Formula  Space group  System  measured  Method  Result
RbRuBrF5  Amm2  -  -  r2SCAN+rVV10  atomic volume 19.7 A^3/atom
K2PdI6  I4/mmm  -  -  r2SCAN+rVV10  computed E_gap 0.14 eV
monoclinic trirutile CrTa2O6  -  -  volume = 11.64 Å³/atom (diffraction)  r2SCAN+U+rVV10  atomic volume 11.5 A^3/atom
Mn-Fe-Co compound Mn2Fe3Co  P4mm  -  -  r²SCAN  theoretical density 7.65 g/cm^3; cohesion energy 4.24 eV per atom; N(EF) 0.57 per eV per atom
ScUO4 (scandium uranium oxide)  I41/amd  -  -  GGA-PBEsol  magnetic moment 0.17 Bohr magnetons per atom
LiTl2LuF6 (lithium thallium lutetium fluoride)  Fm-3m  -  -  a fit to the RPA's screening (on r2SCAN's bands)  screening wavenumber 1.31 Å⁻¹
Nd2Zn17  R-3m  -  -  r²SCAN  formation energy per atom -0.30 eV per atom
chalcopyrite AgGaSe2  I-42d  ion: Ag, by: vacancy, directions: 1  -  a learned potential (on structures that it relaxed and DFT didn't)  vacancy-mediated Ag migration barrier (MLIP) 0.51 eV
Li2Ca2BeO4 (lithium calcium beryllium oxide)  C2/m  -  -  r²SCAN  atomic volume 10.9 A^3/atom
manganous sulfate (MnSO4)  C2221  -  MnSO4 (Cmcm): ordered moment = 4.8 μB (for Mn, 4.2 K, neutron powder diffraction)  r2SCAN+U  largest local moment 4.20 μ_B; μ0M 0.00 T; energy of the lowest non-ferromagnetic order relative to the ferromagnetic state -4 meV per magnetic atom
Li4V2O7 (lithium vanadium oxide)  P1  -  -  r2SCAN+U  formation energy per atom -2.44 eV per atom
Sn2SbSe2I3  Cmc21  -  -  r2SCAN+rVV10  formation energy per atom -0.44 eV per atom